crystal  symmetry  system  theory  remark  ionization energy [eV]  experiment
zinc-blende BiIn(110)  -  film thickness 9.7 Å  WC  -  4.0  -
Cs2GeF6(110)  Fm-3m, #225  film thickness 13.0 Å  MS2  -  8.2  -
β-GaS  P6_3/mmc, #194  2D sheet, thickness of 2 layers  PBEsol+D3  -  6.0  GaS (P63/mmc): ionisation energy 6.5 eV (ultraviolet photoemission in ultrahigh vacuum)
rutile GeO2(100)  P4_2/mnm, #136  film thickness 8.9 Å  LDA  -  8.8  -
MgZnSe2  -  (11-20) film, about 10 Å thick  PBE  -  5.9  -
ordered In0.5Al0.5N(010)  Cm, #8  film thickness 8.3 Å  BLYP+D3  -  4.9  -
ferroelectric NbLiO3(11-20)  R3c, #161  film thickness 5.2 Å  PBE  -  6.3  -
ZnBeSe2(11-20)  P3m1, #156  film thickness 5.8 Å  HSE06@PBE  -  6.6  -
SnSiO4  Cmmm  (010) surface, 12.9 Å film  PBEsol  -  7.3  -
NbBiS2Se2  Pm, #6  2D sheet, thickness of 2 layers  LDA  doubtful  5.7  -
ordered Sc0.5In0.5N(110)  P4/mmm, #123  film thickness 9.2 Å  PBE  -  3.9  -
Ga3P2As(100)  Imm2, #44  film thickness 5.8 Å  PBEsol  -  5.3  -